ThCr2Si2-type LaCo2P2 (space group I4/mmm, no. 139) by PBEsol -> total magnetic moment per atom 0.17 μB/atom [observed: net moment = 0.184 μB/atom (at 2 K, from Arrott plots of the magnetisation, on a single crystal)]